r2SCAN meta-GGA gives the neutral point defect O$_{\mathrm{i}}$ in Ru$_3$PtNi$_3$Ge$_4$ (space group P3m1, no. 156) (pure-element reservoirs, 33-atom supercell) (remark: doubtful: a reported test of magnetic order or of stability may not show what is said of it) a formation energy of -1.60 eV.
Measurements on Ge2As2Te5 (P-3m1) find a = 4.084, c = 17.01 Å (trigonal). r2SCAN+rVV10 predicts that Ge$_2$As$_2$Te$_5$ (space group P$\bar{3}$m1, no. 164) has a lattice constant a of 4.111 Å and a lattice constant c of 16.90 Å.
evGW0@r2SCAN gives InAl$_3$P$_2$Sb$_2$ (space group R3m, no. 160) a calculated widest gap near the Fermi level of 1.331 eV and a calculated gap between filled and empty levels of 1.331 eV.
HSE06 hybrid DFT gives In5Ga2As2Sb5 (space group R3m) a density of states within about 0.4 eV of the Fermi level of 0.047 states/eV per atom.
SOGGA11 gives the point defect Si$_{\mathrm{V}}$ in D022 vanadium trialuminide (space group I4/mmm, no. 139) (substituted fraction x = 1/9) a substitution energy of 3.05 eV.
DFT (PBEsol) gives Ga substituting for Nb (12-fold site) in Nb5Te4 (space group I4/m) (1 in 25) a substitution energy of 1.08 eV.
HSE06 hybrid DFT gives GaAl$_2$PSb$_2$ (space group Imm2, no. 44) a hole mass (harmonic mean over directions) of 0.200 m_e, a shear modulus (Hill average) of 38.25 GPa, a Young's modulus (Hill average) of 95.62 GPa, a Poisson's ratio (Hill average) of 0.250, a longitudinal speed of sound in a polycrystal of 5.203 km/s and a transverse speed of sound in a polycrystal of 3.005 km/s.
HSEsol+SOC predicts that B1 barium telluride has a shear modulus (Hill average) of 18.58 GPa, a Young's modulus (Hill average) of 46.89 GPa, an elastic constant C11 of 79.10 GPa, an elastic constant C12 of 9.60 GPa, an elastic constant C44 of 11.89 GPa and a Poisson's ratio (Hill average) of 0.262.
MS-PBEl gives the (10-10) surface of Y4AuCu2Zn (space group R-3m) (7.1 Å film) a work function of 2.99 eV.
DFT (PBEsol) predicts that Ca$_5$Mg$_4$Al (space group P4/mmm, no. 123) has a lowest optical phonon at the zone centre (negative if imaginary) of 64.79 cm⁻¹.
HISS predicts that a 2D sheet of ThOHCl (space group R$\bar{3}$m, no. 166) (3L) has an electron affinity of 3.12 eV.
MACE-MPA-0 (machine-learned potential) gives the point defect Mn$_{\mathrm{Mo}}$ (site 2 of 2) in Mo$_2$AlC (space group R3m, no. 160) (substituted fraction x = 1/14) a substitution energy of 0.20 eV.
PET-OMAD-S (machine-learned potential) gives K2NaGaH6 (space group Fm-3m) a shear modulus (Hill average) of 20.18 GPa, a Young's modulus (Hill average) of 47.73 GPa, an elastic constant C11 of 52.43 GPa, an elastic constant C12 of 11.41 GPa, an elastic constant C44 of 19.96 GPa and a highest zone-centre vibration of the computed cell of 1494 cm⁻¹.
Experimentally, BiPO4 (P21/c) has an optical gap of 3.8 eV (from a Tauc plot for an indirect gap, at an unstated temperature, by diffuse reflectance, on a powder). PBEsol+U predicts that Si substituting for P in monazite-type BiPO4 (space group P21/c) (1 in 4) (remark: doubtful: the moment doesn't fit the electron count, so bands are partly filled on this k-mesh) has a calculated widest gap near the Fermi level of 3.772 eV and a calculated gap between filled and empty levels of 0.000 eV.
vdW-DF-C09 predicts that MnFe6Pt3Ni4 (space group P4mm) has a density of states within about 0.4 eV of the Fermi level of 0.889 states/eV per atom, a spin polarisation near the Fermi level of -36.00 % and a largest spin moment on one atom of 3.141 μB.
HSE06 hybrid DFT gives the (101) surface of BaGaSbF (space group P4/nmm, no. 129) (slab thickness = 8.3 Å) a calculated smallest direct gap of 1.133 eV.
HSE06 hybrid DFT gives La$_4$BiAs$_2$Se (space group P2/m, no. 10) a density of states within about 0.4 eV of the Fermi level of 0.265 states/eV per atom.
r2SCAN meta-GGA gives the (11$\bar{2}$0) surface of TiIr$_2$RhAl$_4$ (space group R$\bar{3}$m, no. 166) (slab thickness = 10.7 Å) (remark: not the ground state) a work function of 4.61 eV.
HSE06 hybrid DFT predicts that Hf substituting for Ta (8-fold site) in Ta4Al3 (space group P6/mmm) (1 in 16) has a substitution energy of 0.02 eV.
r2SCAN meta-GGA predicts that CeCoSb$_2$ (space group P4/nmm, no. 129) has a density of states within about 0.2 eV of the Fermi level of 1.200 states/eV per atom, a spin polarisation near the Fermi level of 43.49 % and a largest spin moment on one atom of 1.339 μB.
rVV10 predicts that the (11$\bar{2}$0) surface of KZnP (space group P6$_3$/mmc, no. 194) (slab thickness = 4.0 Å) has a calculated band gap of 1.20 eV.
rVV10 gives the neutral point defect v$_{\mathrm{Mo}}$ in VMo$_2$NbSe$_8$ (space group P$\bar{6}$m2, no. 187) (36 atoms per supercell) a density of states within about 0.4 eV of the Fermi level of 0.597 states/eV per atom, a spin polarisation near the Fermi level of -4.45 %, a net spin moment of the cell of 4.158 μB and a largest spin moment on one atom of 0.930 μB.
optB88-vdW gives the point defect Y$_{\mathrm{Sc}}$ (next to 12 Ga) in Sc$_3$Cu$_2$Ga$_9$ (space group Immm, no. 71) (dopant: Y, 11.1%) a density of states within about 0.4 eV of the Fermi level of 0.354 states/eV per atom.
vdW-DF3-opt2 gives the (100) surface of avogadrite (potassium fluoroborate) (space group Pnma, no. 62) (slab thickness = 4.3 Å) an electron affinity of 1.80 eV.
r2SCAN+rVV10 gives the point defect Hf$_{\mathrm{Bi}}$ in a sheet of NiBi$_2$F$_8$ (substituted fraction x = 1/6) (remark: not the ground state) an ionization potential of 4.23 eV.
HSE06 hybrid DFT gives the point defect Pt$_{\mathrm{Pd}}$ in MgPdNiO$_4$ (space group Imma, no. 74) (substituted fraction x = 1/4) a density of states within about 0.4 eV of the Fermi level of 0.001 states/eV per atom, a net spin moment of the cell of 8 μB and a largest spin moment on one atom of 1.732 μB.
HSE06 hybrid DFT predicts that a 2D sheet of WMo$_2$Se$_6$ has a calculated widest gap near the Fermi level of 2.075 eV and a calculated gap between filled and empty levels of 2.075 eV.
DFT-LDA predicts that a (010) slab of VRh$_5$ (thickness of about 11 Å, with substitution of the outermost Rh by Ir) has a density of states within about 0.2 eV of the Fermi level of 0.958 states/eV per atom.
DFT-LDA predicts that CsCl-type IrAl has a density of states within about 0.4 eV of the Fermi level of 0.373 states/eV per atom.
DFT (PBEsol) predicts that the point defect Pt$_{\mathrm{Co}}$ in IrRhCoCu (space group P3m1, no. 156) (substituted fraction x = 1/9) has a density of states within about 0.4 eV of the Fermi level of 1.054 states/eV per atom, a spin polarisation near the Fermi level of 0.73 %, a net spin moment of the cell of 23.28 μB and a largest spin moment on one atom of 1.901 μB.
TM predicts that Sr$_4$PSbI$_2$ (space group P2/m, no. 10) has a volume of 36.4 Å³/atom.
PET-OMat-S (machine-learned potential) gives Cs$_3$KNiO$_4$ (space group Cm, no. 8) a bulk modulus of 21 GPa.